When MgPb2S2Se (space group Immm) is calculated with mBEEF, the volume is 24.5 Å³ per atom.

We ran r²SCAN on Ag₂LiRhH₆ (space group Fm3̄m, no. 225) and found that its volume is 8.7 Å³ per atom.

We ran WC on Cd₃ZnS₄ (space group P4̄3m, no. 215) (at a pressure of 6 GPa) and found that its volume is 21.5 Å³ per atom.

We ran MEAM (force field) on Nb (space group Fddd) (at 9 GPa) (remark: doubtful: it relaxed to a cell whose proportions differ from the given one's by over 8%) and found that its volume is 17.2 Å³ per atom. Measurements on Nb (Im-3m) at ambient pressure find a volume of 17.98 Å³/atom (diffraction).

When ZnO (space group F-43m) is calculated with rigid-ion Morse (force field), the volume is 11.7 Å³ per atom. In the lab, ZnO (P63mc) shows a volume of 11.90 Å³/atom (298 K, diffraction).

We ran GGA-PBEsol on Ge₃Si (space group P4̄m2, no. 115) (at a pressure of 6 GPa) and found that its volume is 20.7 Å³ per atom.

We ran MACE-MPA-0 (machine-learned potential) on In4BAs5 (space group I-4) and found that its volume is 26.1 Å³ per atom.

When Al₃PSb₂ (space group I4̄m2, no. 119) is calculated with PET-OMAD-S (machine-learned potential), the volume is 25.9 Å³ per atom.

When Cs₂LiSb (space group F4̄3m, no. 216) is calculated with r²SCAN, the volume is 39.2 Å³ per atom.

When Sn₄S₇Te (space group R3m, no. 160) is calculated with r²SCAN+SOC, the volume is 25.0 Å³ per atom.

We ran LDA on YAlSi (space group P6̄m2, no. 187) and found that its volume is 19.0 Å³ per atom. When YAlSi (Cmcm) is measured, the volume is 19.57 Å³/atom (diffraction).

We ran PET-MAD-S 1.6 (machine-learned potential) on LiKAl2S4 (space group I-4) and found that its volume is 22.7 Å³ per atom.

When Zn₃Ag₅Al₄ (space group Cm, no. 8) is calculated with r²SCAN, the volume is 15.8 Å³ per atom.

We ran PET-OMat-S (machine-learned potential) on TaWV₄ (space group Cmmm, no. 65) and found that its volume is 14.7 Å³ per atom.

When ScAl₃ (space group R3̄m, no. 166) is calculated with MS-B86bl, the volume is 17.4 Å³ per atom.

When Hf₂GaO (space group Cm, no. 8) is calculated with HSE, the volume is 15.4 Å³ per atom.